cubic perovskite barium germanate [Pm$\bar{3}$m] | r2SCAN+rVV10 | D$_{calc}$ 7.20 g/cm3 | E$_{coh}$ 5.37 eV/atom | Fermi-level density of states 0.004 per eV per atom [experimental value: BaGeO3 (hexagonal): density 4.73 g/cm³]
($\bar{1}$12) triclinic Al4 Se11 Si2 Te3 Tl8 surface [P1] | r2SCAN+rVV10 | EA (semi-local DFT) 4.53 eV | semilocal ionization energy 5.60 eV
trigonal Mo2 S3 Se1 [P3m1] | HSE06+D3 | theoretical band gap 1.14 eV [experimental value: Mo2 S3 Se1 (alloy, P63/mmc): optical gap 1.79 eV (1 layer, photoluminescence)]
tetragonal H1 Nd1 Ru1 Si1 [P4/nmm], face: (0 0 1) | r²SCAN | weighted surface energy γ̄ (Wulff shape) 1.49 J/m2 | largest {hkl} Wulff area fraction 28 % | particle flatness (Wulff model) 1.5 | particle elongation (Gibbs–Wulff construction) 1 | degree of sphericity of the equilibrium crystal habit 0.93 | formation energy of a 5 nm nanoparticle -0.644 eV/atom
monoclinic Ag2 Cd1 S1 Se3 Sn1 [Cm] | HSE | theoretical direct band gap 0.82 eV
La4CuAu2As8 [C2] | r²SCAN | incompressibility 69 GPa
Ni2Fe3Te4 [C2/m] | r²SCAN | V/N 19.5 Å³ per atom
V6CrIr [I4/mmm] | r²SCAN | net magnetization 0.00 μB/atom
monoclinic N1 Nd5 Se4 [P2$_{1}$/m] | r²SCAN | D$_{calc}$ 7.07 g/cm3 | ΔE vs. competing phases 31 meV per atom | Fermi-level density of states 0.37 per eV per atom
orthorhombic Fe1 O10 Ta1 Ti3 [Fdd2] | r2SCAN+U | theoretical band gap 2.74 eV
BaBiO3 [R3] | r²SCAN | incompressibility 85 GPa [experimental value: BaBiO3 (C2/m): bulk modulus 157 GPa (high-pressure X-ray diffraction)]
tetragonal Hf2 Rh3 Sm1 [P4/mmm] | r²SCAN | surface energy γ of the lowest-energy face in its most stable termination 1.25 J/m2 | Φ (lowest-energy face, lowest-energy termination) 2.05 eV | plan-view Rh share of the lowest-surface-energy plane 50 %
triclinic Ca2 O6 Pb1 Zr1 [P$\bar{1}$] | r²SCAN | V/N 14.1 Å³ per atom
(100) monoclinic Cs1 Nb2 O16 Sc3 W2 surface [P2/c] | HSE06, as a correction to r2SCAN | ionization energy of the lowest-energy surface (HSE06) 4.17 eV | HSE06 electron affinity -0.73 eV
hexagonal Al2 Au1 Cu1 O4 [P$\bar{6}$m2] | r²SCAN | theoretical band gap 1.38 eV
triclinic Ag1 Al17 Ba7 Se32 [P1] | HSE | theoretical band gap 2.65 eV
monoclinic indium disilicate [P2$_{1}$/c] | r2SCANh | heat of formation -2.53 eV/atom
orthorhombic Nb2 Pd1 Se6 [Cmc2$_{1}$] | r2SCAN+rVV10 | modulus of elasticity in shear 17 GPa | Young's modulus (Y) 44 GPa
Sc5Zr5N4 [P-3m1], neutral N vacancy, N-rich | r²SCAN | ΔE$_{f}$ 4.57 eV
(30$\bar{1}$) monoclinic O6 Sc3 Zr1 surface [P2$_{1}$/m] | r²SCAN | γ$_{surf}$ 1.28 J/m2
CuBe2AlS4 [I-4] | r²SCAN | D$_{calc}$ 3.02 g/cm3 | ΔE vs. competing phases 17 meV per atom | E$_{coh}$ 4.44 eV/atom
triclinic Ba31 Br1 H1 O31 [P1] | r²SCAN | D$_{calc}$ 5.83 g/cm3 | ΔE vs. competing phases 24 meV per atom | E$_{coh}$ 5.12 eV/atom
orthorhombic Ir2 Mo6 N3 Os7 [Pmm2] | r²SCAN | heat of formation -0.26 eV/atom
trigonal Ag9 F2 Pt6 [P$\bar{3}$1m] | r²SCAN | V/N 15.9 Å³ per atom